DFT results

Compound & Space group & Case & experiment & Theory & Remark & Result \\
\hline
Ca3In & Fm-3m & under biaxial strain of +2% in the (001) plane & - & PBEsol & - & D(E) averaged from about 0.2 eV below to about 0.2 eV above EF 0.708 states/eV per atom; average band velocity magnitude at EF 3.997 10⁵ m/s; E_strained − E_unstrained 2.121 meV per atom; mean in-plane normal stress in the tension-positive convention 0.585 GPa \\
TiNbRu2 & P4/mmm & - & - & PBE & - & D(E) averaged from about 0.2 eV below to about 0.2 eV above EF 0.807 states/eV per atom; average band velocity magnitude at EF 3.282 10⁵ m/s \\
LaCrGe3 & P63/mmc & +3% uniaxial strain along [11-20] & unstrained LaCrGe3 (hexagonal BaNiO3-type, P63/mmc): ordered moment 1.22 μB (for Cr, neutron diffraction) & PBEsol & - & D(E) averaged from about 0.2 eV below to about 0.2 eV above EF 0.393 states/eV per atom; spin polarization around the Fermi energy -35.26 %; maximum atom-resolved spin moment 1.506 Bohr magnetons \\
HgBr & I4_1/amd & - & - & LDA & - & D(E) averaged from about 0.2 eV below to about 0.2 eV above EF 0.642 states/eV per atom \\
W3Mo2 & Fmmm & - & - & LDA & - & D(E) averaged from about 0.2 eV below to about 0.2 eV above EF 0.555 states/eV per atom \\
RuFe3Pb4 & R3 & - & - & PBEsol & - & D(E) averaged from about 0.2 eV below to about 0.2 eV above EF 0.639 states/eV per atom; spin polarization around the Fermi energy -37.35 %; maximum atom-resolved spin moment 2.416 Bohr magnetons \\
LuYOsAu & F-43m & - & - & PBEsol+SOC & - & D(E) averaged from about 0.2 eV below to about 0.2 eV above EF 0.514 states/eV per atom; average band velocity magnitude at EF 6.047 10⁵ m/s \\
beta-Nb2N & - & - & - & r2SCAN & - & D(E) averaged from about 0.2 eV below to about 0.2 eV above EF 0.365 states/eV per atom \\
L11 NiCu & R-3m & - & - & PBE & doubtful & D(E) averaged from about 0.2 eV below to about 0.2 eV above EF 0.854 states/eV per atom \\
MoSeTe & - & sheet, +4.5% biaxial strain in its plane & - & RPBE & doubtful & D(E) averaged from about 0.2 eV below to about 0.2 eV above EF 0.295 states/eV per atom \\
WVS4 & P-6m2 & - & - & PBE+D3(BJ) & - & D(E) averaged from about 0.2 eV below to about 0.2 eV above EF 0.316 states/eV per atom; spin polarization around the Fermi energy -36.16 %; maximum atom-resolved spin moment 0.593 Bohr magnetons \\
CuCo2BiO4 & C2/m & at 10 GPa & - & r2SCAN & doubtful & D(E) averaged from about 0.2 eV below to about 0.2 eV above EF 0.237 states/eV per atom \\
Ti5Al2C3 & R-3m & under biaxial strain of +3% in the (0001) plane & - & r2SCAN & - & D(E) averaged from about 0.2 eV below to about 0.2 eV above EF 0.295 states/eV per atom; E_strained − E_unstrained 27.24 meV per atom; mean in-plane normal stress in the tension-positive convention 10.65 GPa \\
Ga3NAs2 & P3m1 & - & - & revPBE & - & D(E) averaged from about 0.2 eV below to about 0.2 eV above EF 0.102 states/eV per atom \\
AuSn2 & I4/mmm & - & - & TPSS & - & D(E) averaged from about 0.2 eV below to about 0.2 eV above EF 0.348 states/eV per atom; average band velocity magnitude at EF 9.730 10⁵ m/s \\
LuMn2Si2 & I4/mmm & - & - & SCAN & - & D(E) averaged from about 0.2 eV below to about 0.2 eV above EF 0.536 states/eV per atom; spin polarization around the Fermi energy -30.87 %; maximum atom-resolved spin moment 2.418 Bohr magnetons \\
MnFePd3Ni3 & P-4m2 & +1% uniaxial strain parallel to [110] & - & LDA & - & D(E) averaged from about 0.2 eV below to about 0.2 eV above EF 0.782 states/eV per atom; spin polarization around the Fermi energy -44.93 %; maximum atom-resolved spin moment 3.433 Bohr magnetons \\
CsCuSnN2 & P-4m2 & - & - & PBE+D3 & doubtful & D(E) averaged from about 0.2 eV below to about 0.2 eV above EF 0.235 states/eV per atom \\
AgSn & P4/mmm & - & - & PBE+D3(BJ) & - & D(E) averaged from about 0.2 eV below to about 0.2 eV above EF 0.374 states/eV per atom; average band velocity magnitude at EF 11.72 10⁵ m/s \\
NiPt & P-6m2 & - & Ni0.5Pt0.5 (alloy, Fm-3m): ordered moment 0.28 μB (for Ni, magnetic diffuse neutron scattering) & LDA & - & D(E) averaged from about 0.2 eV below to about 0.2 eV above EF 1.697 states/eV per atom; average band velocity magnitude at EF 2.433 10⁵ m/s; spin polarization around the Fermi energy -70.73 %; maximum atom-resolved spin moment 0.756 Bohr magnetons \\
RuCo & Cmmm & - & - & WC & - & D(E) averaged from about 0.2 eV below to about 0.2 eV above EF 1.613 states/eV per atom; average band velocity magnitude at EF 3.328 10⁵ m/s; spin polarization around the Fermi energy -20.58 %; maximum atom-resolved spin moment 1.715 Bohr magnetons \\
PtPd2NiSi4 & Pm & under biaxial strain of -1.5% in the (001) plane & - & PBE & - & D(E) averaged from about 0.2 eV below to about 0.2 eV above EF 0.280 states/eV per atom \\
MnRuCo2Pb2 & P-3m1 & - & - & PBE & - & D(E) averaged from about 0.2 eV below to about 0.2 eV above EF 0.582 states/eV per atom; spin polarization around the Fermi energy 15.30 %; maximum atom-resolved spin moment 3.469 Bohr magnetons \\
MoReSe4 & P-6m2 & - & - & r2SCAN & - & D(E) averaged from about 0.2 eV below to about 0.2 eV above EF 0.602 states/eV per atom \\
Ti2Ta2Si3Ge & Pmm2 & under biaxial strain of +1.2% in the (001) plane & - & PBE & - & D(E) averaged from about 0.2 eV below to about 0.2 eV above EF 0.518 states/eV per atom \\
Pb2TaSnO6 & P4/mmm & - & - & r2SCAN & - & D(E) averaged from about 0.2 eV below to about 0.2 eV above EF 0.362 states/eV per atom \\
L12 PdCu3 & Pm-3m & - & - & PBEsol & - & D(E) averaged from about 0.2 eV below to about 0.2 eV above EF 0.382 states/eV per atom; average band velocity magnitude at EF 6.179 10⁵ m/s \\
delta1-MoN & - & under biaxial strain of +1.5% in the (0001) plane & - & PBE & - & D(E) averaged from about 0.2 eV below to about 0.2 eV above EF 0.576 states/eV per atom; average band velocity magnitude at EF 5.930 10⁵ m/s; E_strained − E_unstrained 8.817 meV per atom; mean in-plane normal stress in the tension-positive convention 8.795 GPa \\
CoCuMo2 & P4/mmm & - & - & LAK & - & D(E) averaged from about 0.2 eV below to about 0.2 eV above EF 0.894 states/eV per atom; average band velocity magnitude at EF 3.743 10⁵ m/s \\
PtRhCo2 & P2/m & - & - & PBE & - & D(E) averaged from about 0.2 eV below to about 0.2 eV above EF 1.207 states/eV per atom; average band velocity magnitude at EF 2.684 10⁵ m/s; spin polarization around the Fermi energy -60.22 %; maximum atom-resolved spin moment 2.060 Bohr magnetons \\
NiFe2 & Fm-3m & - & - & LDA & - & D(E) averaged from about 0.2 eV below to about 0.2 eV above EF 1.193 states/eV per atom; spin polarization around the Fermi energy -68.99 %; maximum atom-resolved spin moment 2.631 Bohr magnetons \\
RhCo & P3m1 & +1.2% biaxial strain in the (0001) plane & - & rSCAN & - & D(E) averaged from about 0.2 eV below to about 0.2 eV above EF 1.137 states/eV per atom; average band velocity magnitude at EF 3.221 10⁵ m/s; spin polarization around the Fermi energy -21.41 %; maximum atom-resolved spin moment 2.047 Bohr magnetons \\